{"compound": "BaTiSi3O9", "space_group": "P-6c2", "system": "(10-10) in-plane biaxial strain of -1%", "expt.": "unstrained BaTiSi3O9 (P-6c2): volume 13.31 Å³/atom (diffraction)", "method": "r2SCAN", "atomic volume [Å3/atom]": 13}
{"compound": "HfNb4C5", "space_group": "R-3m", "system": "(0001) in-plane biaxial strain of +1.2%", "method": "MACE-MPA-0 (machine-learned potential)", "E_strain [meV/atom]": 5.590, "average in-plane normal stress (+ tensile, − compressive) [GPa]": 6.340}
{"compound": "NiZnSn2", "space_group": "P-3m1", "method": "PBE", "atomic volume [Å3/atom]": 20}
{"compound": "La3Si2N3O4", "space_group": "I-4m2", "method": "PBEsol", "conduction-band effective mass [m₀]": 0.50}
{"compound": "Al2TaNbO8", "space_group": "Pnc2", "method": "r2SCAN", "atomic volume [Å3/atom]": 10}
{"compound": "MnFeNi6", "space_group": "P4/mmm", "system": "(001) in-plane biaxial strain of -3.6%", "method": "LDA", "net magnetization [μB per atom]": 1.1}
{"compound": "Hf3ZrS4Se4", "space_group": "P3m1", "system": "(0001) in-plane biaxial strain of +1.6%", "method": "PBE+D3(BJ)", "hole effective mass (harmonic mean over directions) [m₀]": 0.605, "E_strain [meV/atom]": 5.245, "average in-plane normal stress (+ tensile, − compressive) [GPa]": 2.304}
{"compound": "PtNi3GeSi3", "space_group": "Pm", "system": "-1.5% [001] uniaxial strain", "method": "SevenNet-l3i5 (machine-learned potential)", "atomic volume [Å3/atom]": 13}
{"compound": "ordered In0.5Ga1.5O3", "space_group": "Cm", "method": "WC", "remark": "doubtful: it includes the strain energy of another functional's geometry", "ΔH_f [eV atom⁻¹]": -1.7}
{"compound": "YSc3GaN5", "space_group": "Cm", "system": "in the unit cell of YSc3InN5", "method": "PBEsol", "average distance from each atom to its closest neighbor [Å]": 2.200, "average distance from the Ga site to its 6 nearest neighbors [Å]": 2.285}
{"compound": "Au3PdCu4Sn4", "space_group": "Amm2", "method": "PBEsol", "D(E) averaged from about 0.4 eV below to about 0.4 eV above E_F [states/eV per atom]": 0.301}
{"compound": "In2ZrN2S2", "space_group": "P-6m2", "method": "RPBE", "remark": "doubtful: it includes the strain energy of another functional's geometry", "ΔH_f [eV atom⁻¹]": -0.3}
{"compound": "Hf3VS8", "system": "sheet", "method": "PET-OMat-S (machine-learned potential)", "ΔH_f [eV atom⁻¹]": -1.4}
{"compound": "InGaAlP3", "space_group": "Cm", "system": "+1% [010] uniaxial strain", "method": "PBE0@PBE", "computed minimum vertical band gap [eV]": 3.108}
{"compound": "Ca2TiMnO6", "space_group": "P4/mmm", "method": "PBEsol", "remark": "not the ground state", "atomic volume [Å3/atom]": 11}
{"compound": "LaBi2FeO6", "space_group": "R3", "method": "r2SCAN+rVV10", "remark": "doubtful", "conduction-band effective mass [m₀]": 3.92}
{"compound": "rutile vanadium dioxide", "system": "alternating spin-up and spin-down (101) planes", "method": "LDA", "remark": "doubtful: it includes the strain energy of another functional's geometry", "ΔE with respect to the FM-initialized state [meV per V atom]": 20.48}
{"compound": "Ni3SnPbS2", "space_group": "R-3m", "system": "+3% (0001) biaxial strain, out-of-plane dimension fixed", "method": "PBE", "average distance from each atom to its closest neighbor [Å]": 2.382, "shortest bond length from Pb to its first coordination sphere [Å]": 2.855, "maximum first-shell bond length around lead [Å]": 2.855}
{"compound": "BaAl2HfO6", "space_group": "R32", "method": "PBEsol", "conduction-band effective mass [m₀]": 0.52}
{"compound": "stolzite (lead tungstate)", "expt.": "optical gap 4.2 eV (room-temperature reflectance maximum)", "method": "MS2", "computed E_g [eV]": 3.3}
{"compound": "InGa2Bi3", "space_group": "I-4m2", "system": "+2% biaxial strain in the (001) plane", "method": "PBEsol+D3(BJ)", "D(E) averaged from about 0.2 eV below to about 0.2 eV above E_F [states/eV per atom]": 0.142}
{"compound": "Sr2ZrTiO6", "space_group": "P4/mmm", "method": "PBE", "remark": "doubtful", "hole effective mass (harmonic mean over directions) [m₀]": 1.325}
{"compound": "PZT 50/50", "space_group": "P4mm", "system": "(001) in-plane biaxial strain of -2%", "method": "PBE", "E_strain [meV/atom]": 3.162, "average in-plane normal stress (+ tensile, − compressive) [GPa]": -1.663}
{"compound": "yuanjiangite (AuSn)", "method": "PET-OMat-S (machine-learned potential)", "lowest Γ-point phonon frequency excluding acoustic modes (imaginary reported as negative) [cm⁻¹]": 43.26}